Task: estimate the PBEsol result for AuInS$_{2}$ in R$\bar{3}$m (remark: doubtful).
Answer: average high-frequency dielectric constant 7.838 and zero-frequency electronic refractive index (directional average) 2.800

Task: estimate the rev-vdW-DF2 result for ordered Ge$_{0.5}$Si$_{0.5}$C in P$\bar{6}$m2 (under 3 GPa).
Answer: frequency of the lowest Γ-point optical mode (negative values denote imaginary frequencies) 56.54 cm^-1, isotropic average of the lattice thermal conductivity tensor at 300 K 40.46 W m⁻¹ K⁻¹, basal-plane (⊥ c) lattice thermal conductivity at T = 300 K 58.82 W m⁻¹ K⁻¹, c-axis phonon thermal conductivity κ$_{ph}$ at T = 300 K 3.734 W m⁻¹ K⁻¹ and κ$_{l}$,avg (300 K, no isotope scattering) 42.59 W m⁻¹ K⁻¹

Task: estimate the PET-OMat-S (machine-learned potential) result for PbGe$_{4}$S$_{2}$Se$_{3}$ in R3m.
Answer: Hill shear modulus 19.37 GPa, modulus of elasticity (Hill average) 49.02 GPa, elastic stiffness c11 78.44 GPa, elastic stiffness c12 22.29 GPa, elastic stiffness c13 24.90 GPa and elastic stiffness c33 35.12 GPa

Q: What does r²SCAN give for Sr2MnHgO2Se2 in Cm?
A: The net magnetization is 0.00 μB per atom.

Q: What does AM05 give for CrB-type ScSi in Cmcm?
A: The electronic density of states near the Fermi level (within about 0.2 eV) is 0.521 states/eV per atom and the Fermi velocity averaged over the Fermi surface is 4.237 10⁵ m/s.

Task: estimate the HSE06 result for Sr$_{2}$CN$_{2}$F$_{2}$ in P$\bar{3}$m1.
Answer: frequency of the lowest Γ-point optical mode (negative values denote imaginary frequencies) 72.13 cm^-1

Q: What does PBEsol give for KLuO$_{2}$ in R3m?
A: The CBM effective mass is 0.39 m0.

Task: estimate the PBEsol result for TiNbVBi in I4/mmm (-0.5% biaxial strain in the (100) plane).
Answer: frequency of the lowest Γ-point optical mode (negative values denote imaginary frequencies) 73.51 cm^-1

Q: What does r²SCAN give for CoSn$_{2}$ in I4/mcm (under uniaxial strain of -3% in the [110] direction)?
A: The atomic volume is 17.8 Å^3/atom.
In experiments on unstrained CoSn2 (I4/mcm), the volume is 18.42 Å³/atom (diffraction).

Task: estimate the PBEsol result for ordered Ta$_{1.5}$Nb$_{0.5}$W in P4/mmm (remark: without LO-TO splitting).
Answer: top zone-centre optical mode 211 cm^-1

Task: estimate the PET-MAD-S 1.6 (machine-learned potential) result for Sn7C in P-43m (+3% shear strain between [001] and [110]).
Answer: strain energy 2.290 meV per atom and shear stress τ 0.801 GPa

Task: estimate the PBEsol result for NaLi$_{3}$Sn$_{2}$O$_{6}$ in P1.
Answer: Debye temperature Θ$_{D}$ from the average sound velocity 380.1 K

Q: What does PBEsol give for KSrI$_{3}$ in Cmcm (under 8 GPa)?
A: The computed band gap E$_{g}$ is 3.07 eV.

Q: What does HSE06 give for La$_{2}$PdCu in P4/mmm?
A: The elastic stiffness c13 is 43.34 GPa, the elastic stiffness c33 is 93.38 GPa, the elastic stiffness c44 is 11.89 GPa, the ν$_{H}$ is 0.369, the v$_{L}$ (polycrystal) is 3.340 km/s and the speed of sound (shear waves, polycrystal) is 1.523 km/s.

Q: What does HSE06 give for VNi$_{6}$Bi in P4/mmm (biaxial ε$_{∥}$ = -3%, (001) plane)?
A: The electronic density of states near the Fermi level (within about 0.2 eV) is 0.469 states/eV per atom, the strain energy is 18.21 meV per atom and the average in-plane normal stress (+ tensile, − compressive) is -8.740 GPa.

Task: estimate the r2SCAN+SOC result for ZrTa$_{2}$C in Cmmm.
Answer: atomic volume 16.3 Å^3/atom

Task: estimate the MACE-MPA-0 (machine-learned potential) result for Sc$_{3}$TiIr$_{4}$ in P4/mmm (remark: doubtful: it relaxed to a cell whose proportions differ from the given one's by over 8%).
Answer: Hill shear modulus 52.04 GPa, modulus of elasticity (Hill average) 141.5 GPa, elastic stiffness c11 215.9 GPa, elastic stiffness c12 146.1 GPa, elastic stiffness c13 151.0 GPa and elastic stiffness c33 190.0 GPa

Task: estimate the r²SCAN result for NiTa7 in P4/mmm.
Answer: atomic volume 17.1 Å^3/atom

Task: estimate the r2SCAN+D4 result for InBSb2 in P-4m2 (+1% uniaxial strain along [100]).
Answer: electronic density of states near the Fermi level (within about 0.2 eV) 0.078 states/eV per atom, strain energy 0.675 meV per atom and uniaxial normal stress (compression negative) 0.815 GPa

Task: estimate the PBEsol result for PbTi$_{2}$SnO$_{6}$ in Amm2 (biaxial ε$_{∥}$ = +1.2%, (001) plane).
Answer: atomic volume 12.9 Å^3/atom

Q: What does HSE06 give for Ti$_{3}$Mo$_{2}$ in R$\bar{3}$m (biaxial ε$_{∥}$ = -1%, (0001) plane)?
A: The electronic density of states near the Fermi level (within about 0.2 eV) is 0.667 states/eV per atom, the strain energy is 3.360 meV per atom and the average in-plane normal stress (+ tensile, − compressive) is -3.573 GPa.

Task: estimate the MACE-MPA-0 (machine-learned potential) result for MgZnCd$_{2}$Te$_{4}$ in Cm.
Answer: E$_{form}$ -0.59 eV per atom

Task: estimate the r2SCAN+D3(BJ)-ATM result for SrCaO2 in Pnma.
Answer: atomic volume 15.6 Å^3/atom

Task: estimate the r²SCAN result for HgMg$_{3}$SeTe$_{3}$ in P3m1.
Answer: D$_{calc}$ 4.729 g/cm^3, mean nearest-neighbor separation 2.722 angstrom, cell length a 4.514 angstrom, length of lattice vector c 14.63 angstrom and average nearest-neighbor distance at the 4-coordinate Mg site 2.741 angstrom

Q: What does SG4 give for Ag2CdGeSeTe3 in Cm (remark: without LO-TO splitting)?
A: The top zone-centre optical mode is 239 cm^-1.

Task: estimate the AM05 result for Sr$_{4}$ZnIn in P4/mmm (remark: without LO-TO splitting).
Answer: top zone-centre optical mode 119 cm^-1

Q: What does PBEsol give for GaAlBAs$_{3}$ in Imm2?
A: The speed of sound (shear waves, polycrystal) is 3.328 km/s, the Debye temperature Θ$_{D}$ from the average sound velocity is 408.3 K and the m$_{h}$* (harmonic average over directions) is 0.173 m0.

Task: estimate the PBEsol result for beta-Cr$_{2}$N in P$\bar{3}$1m (remark: without LO-TO splitting).
Answer: top zone-centre optical mode 690 cm^-1

Q: What does AM05 give for TiMoCu in P4/nmm?
A: The E$_{form}$ is -0.16 eV per atom.

Q: What does mBEEF give for BeCd$_{2}$O$_{3}$ in Imm2?
A: The atomic volume is 12.6 Å^3/atom.

Q: What does HSE06 give for CoSnO$_{2}$ in P6$_{3}$/mmc (with the lattice vectors of CrSnO$_{2}$)?
A: The electronic density of states near the Fermi level (within about 0.2 eV) is 0.090 states/eV per atom.

Task: estimate the revPBE0 result for MgGeSe$_{2}$ in R$\bar{3}$m.
Answer: computed band gap E$_{g}$ 1.85 eV